DFT results

ordered AlP₀.₂₅As₀.₇₅ (Cm), at the lattice parameters of Ga₄PAs₃
functional: DFT (PBEsol)
lowest zone-centre optic mode frequency (negative when imaginary): 69.05 cm^-1

ZrSrO₂Te (P4/mmm)
functional: MACE-MPA-0 (machine-learned potential)
lowest zone-centre optic mode frequency (negative when imaginary): -210.4 cm^-1

CoMnB₂ (Pmn2₁), uniaxial strain ε = +1% along [100]
functional: revPBE
net magnetization: 0.5 μB per atom
lab value: unstrained Co0.5Mn0.5B (alloy, Pnma): saturation moment per atom = 0.4245 μB (VSM)

TaCo₂Ti (P4/mmm), applied [001]–[110] shear of +1.2%
functional: DFT (PBE)
net magnetization: 0.0 μB per atom

Al₃Ga₃PAs₅ (P3m1)
functional: PET-OMat-S (machine-learned potential)
E_f: -0.4 eV atom⁻¹

V2SSe3 (P-3m1)
functional: DFT (PBE)
net magnetization: 0.3 μB per atom

InScYN₃ (P3m1), -0.8% (101̄0) biaxial strain
functional: DFT (PBEsol)
average volume per atom: 13 Å³/atom

ordered Sn₀.₅Si₀.₅C (P3m1), uniaxial strain ε = -1% along [0001]
functional: HSE06@PBE
computed VBM–CBM gap: 1.6 eV

Ni₂Co₅Fe₇ (P2/m), uniaxial strain ε = -2% along [001]
functional: DFT (PBEsol)
cell length a: 6.165 angstrom
lattice constant b: 2.830 angstrom
c lattice constant: 8.904 angstrom
crystal density: 8.711 g/cm³
average distance from each atom to its closest neighbor: 2.403 angstrom
d_min(Ni–first shell): 2.388 angstrom

moissanite-6H (carborundum)
functional: HSE06@PBE
computed VBM–CBM gap: 3.0 eV
lab value: band gap = 3.0 eV (6H, 300 K)

ordered TlMg₀.₅Zn₀.₅H₃ (Fm3̄m)
functional: mBJ
CBM effective mass: 0.29 m₀

NaCl-type mercury(II) telluride, under 0.5 GPa
functional: PET-MAD-S 1.6 (machine-learned potential)
average volume per atom: 28 Å³/atom
lab value: HgTe (F-43m) at ambient pressure: volume = 33.85 Å³/atom (diffraction)

TiNiGeSi (Pmn21)
functional: r2SCAN meta-GGA
E_f: -0.4 eV atom⁻¹

GeBi2Te4, sheet, +2% biaxial strain in its plane
functional: HSEsol
computed VBM–CBM gap: 0.5 eV

In₇N₂P₃As₂ (Imm2)
functional: DFT (PBEsol)
average volume per atom: 23 Å³/atom

MgI₂ (magnesium diiodide) (R3̄m), +3% (0001) biaxial strain
functional: GW (G0W0 from PBE)
computed minimum direct energy gap: 5.034 eV